crystal; symmetry; method; G-modulus [GPa]; modulus of elasticity [GPa]; observed
AgRh3Mg4; R-3m, #166; r2SCAN+rVV10; 58; 150; -
Zn3LaGe; I4mm, #107; r²SCAN; 53; 131; -
MoCa2O4; Pbca, #61; r2SCAN+U+rVV10; 58; 153; -
Co(ClO4)2; R-3; r2SCAN+rVV10; 22; 50; -
Mo2Ta; Fmmm, #69; r²SCAN; 100; 266; -
Li4Ta3NbO12; R3; r²SCAN; 86; 211; -
BaSm2CoO5; Immm; r2SCAN+U; 64; 165; -
Ti3NbC4; Cmmm; r2SCAN+rVV10; 211; 506; Ti0.75Nb0.25C (alloy, Fm-3m): Young's modulus 497 GPa (nanoindentation)
CsCl-type AlIr; -; r2SCAN+rVV10; 135; 344; -
Al3Fe4Mn; P4/mmm, #123; r²SCAN; 71; 179; -
Sb2Se2S; Pnma; r2SCAN+D4; 13; 32; -
HgAg2GeTe4; I-4, #82; r²SCAN; 14; 38; -
Pd13Sn9; P3121; r²SCAN; 37; 102; -
Ni3KGe2; P63/mmc, #194; r²SCAN; 25; 67; -
zinc orthotitanate; P4322, #95; r2SCAN+rVV10; 65; 174; -
Ta16Ni7CuO48; P-1, #2; r2SCAN+U; 91; 237; -
BiYCaSe4; Pnma, #62; r2SCAN+rVV10; 24; 64; -
Mg14ZnFeSi8O32; P-1; r2SCAN+U; 80; 200; -
Be4Te3Se; I-42m; r2SCAN+rVV10; 46; 112; -
Ta2Hf2C3; C2/m, #12; r²SCAN; 156; 383; -
Sb2TeS2; Pnma, #62; r2SCAN+rVV10; 11; 28; -
calcium copper oxychloride; I4/mmm, #139; r2SCAN+rVV10; 42; 106; -
CoMoP2; P63/mmc, #194; PBEsol; 130; 328; -
Al9Rh2; P21/c, #14; r²SCAN; 74; 183; -
La7In3; Immm; r2SCAN+rVV10; 21; 53; -
Zr3HfC2; R-3m, #166; r2SCAN+rVV10; 75.3; 192; -
Ag4Tl5Te4; C2/m, #12; r2SCAN+rVV10; 10; 26; -
Cd2MgSeS2; Cc, #9; r2SCAN+rVV10; 16; 45; -
BiAuBa2; Fm-3m, #225; r²SCAN; 16; 42; -
Ge6SiO8; F-43m; r²SCAN; 24; 61; -
Ga2In2CuSb2PTe2; I-4m2, #119; r2SCAN+rVV10; 27; 70; -
La4Zn3O9; C2/c; r²SCAN; 28; 73; -